DFT results

Task: estimate the DFT-HSE06 result for orthorhombic Zn3InAsTe3 [Pmm2, orthorhombic].
Answer: calculated minimum vertical gap between the valence and conduction bands 1.68 eV

Q: What does DFT-HSE06 give for anti-CdCl2-type Cs2O [R-3m]?
A: The calculated minimum vertical gap between the valence and conduction bands is 2.54 eV.
When Cs2O (R-3m) is measured, the smallest direct gap is 2.2 eV (powder, 4.2 K, optical absorption).

Q: What does r2SCAN+rVV10 give for monoclinic InSbSiSe5 [P21/c, monoclinic]?
A: The calculated minimum vertical gap between the valence and conduction bands is 1.69 eV.

Task: estimate the DFT-HSE06 result for cubic CaCu3Ge2V2O12 [Pn-3, cubic].
Answer: calculated minimum vertical gap between the valence and conduction bands 2.66 eV

Task: estimate the r2SCAN+rVV10 result for alpha-germanium monosulfide.
Answer: calculated minimum vertical gap between the valence and conduction bands 1.29 eV
As measured, it has a smallest direct gap of 1.6 eV (single crystal, room-temperature absorption).

Q: What does r2SCAN+U give for Fe2O3 [P-6m2]?
A: The calculated minimum vertical gap between the valence and conduction bands is 2.82 eV.
When Fe2O3 (corundum, R-3c) is measured, the smallest direct gap is 2.58 eV (photoelectrochemical spectral response).

Q: What does DFT-HSE06 give for cubic Ba2RuTaO6 [Fm-3m, cubic]?
A: The calculated minimum vertical gap between the valence and conduction bands is 1.78 eV.

Task: estimate the DFT-HSE06 result for cubic Ca6HgO8 [Fm-3m, cubic].
Answer: calculated minimum vertical gap between the valence and conduction bands 1.85 eV

Task: estimate the DFT-HSE06 result for tetragonal Na4Li2Co2O5 [P42/mnm, tetragonal].
Answer: calculated minimum vertical gap between the valence and conduction bands 3.25 eV, theoretical density 2.87 g/cm3 and decomposition energy (negative if stable) 146 meV/atom

Task: estimate the DFT-HSE06 result for CsMn4AsTe3 [Amm2].
Answer: calculated minimum vertical gap between the valence and conduction bands 2.06 eV and calculated energy gap including spin-orbit interaction 2.04 eV

Task: estimate the r2SCAN+rVV10 result for triclinic NbP2Se6 [P1, triclinic].
Answer: calculated minimum vertical gap between the valence and conduction bands 0.51 eV and calculated energy gap including spin-orbit interaction 0.45 eV

Q: What does r2SCAN+U+rVV10 give for monoclinic molybdenum pentafluoride (MoF5) [C2/m, monoclinic]?
A: The calculated minimum vertical gap between the valence and conduction bands is 1.65 eV.

Task: estimate the DFT-r2SCAN result for monoclinic NaTaWN4 [P21, monoclinic].
Answer: calculated minimum vertical gap between the valence and conduction bands 1.67 eV

Q: What does r2SCAN+rVV10 give for monoclinic TiRu2P3 [P21/c, monoclinic] (spin-paired calculation)?
A: The calculated minimum vertical gap between the valence and conduction bands is 0.09 eV.

Task: estimate the DFT-HSE06 result for triclinic BeMoSiO6 [P1, triclinic].
Answer: calculated minimum vertical gap between the valence and conduction bands 4.40 eV

Task: estimate the DFT-HSE06 result for hexagonal vanadium monoxide (VO) [P63/mmc, hexagonal].
Answer: calculated minimum vertical gap between the valence and conduction bands 3.40 eV and theoretical density 5.65 g/cm3
Experiment gives VO (rock-salt, Fm-3m) a density of 5.758 g/cm³ (287 K).

Task: estimate the DFT-r2SCAN result for c-boron nitride.
Answer: calculated minimum vertical gap between the valence and conduction bands 9.52 eV
When BN (hexagonal (layered), P63/mmc) is measured, the smallest direct gap is 6.42 eV (film, 300 K, photocurrent excitation spectroscopy).

Q: What does DFT-HSE06 give for monoclinic Cd4TeSe3 [Cm, monoclinic]?
A: The calculated minimum vertical gap between the valence and conduction bands is 1.26 eV and the calculated energy gap including spin-orbit interaction is 1.09 eV.

Q: What does r2SCAN+U give for triclinic Li2NiFe2O5 [P-1, triclinic]?
A: The calculated minimum vertical gap between the valence and conduction bands is 2.45 eV.

Task: estimate the r2SCAN+rVV10 result for triclinic Y2MgTe4 [P-1, triclinic] (spin-paired calculation).
Answer: calculated minimum vertical gap between the valence and conduction bands 1.31 eV

Task: estimate the DFT-HSE06 result for monoclinic KTl2Fe3O6 [P21, monoclinic].
Answer: calculated minimum vertical gap between the valence and conduction bands 3.40 eV

Q: What does DFT-HSE06 give for orthorhombic MgReN3 [Ama2, orthorhombic]?
A: The calculated minimum vertical gap between the valence and conduction bands is 2.68 eV.

Task: estimate the DFT-r2SCAN result for triclinic Ga3AlO6 [P-1, triclinic].
Answer: calculated minimum vertical gap between the valence and conduction bands 3.53 eV
As measured, Al0.5Ga1.5O3 (alloy, monoclinic beta, C2/m) has a band gap of 5.15 eV (film, XPS energy loss onset).

Q: What does DFT-HSE06 give for cubic barium fluorosilicate (BaSiF6) [F-43m, cubic]?
A: The calculated minimum vertical gap between the valence and conduction bands is 10.09 eV.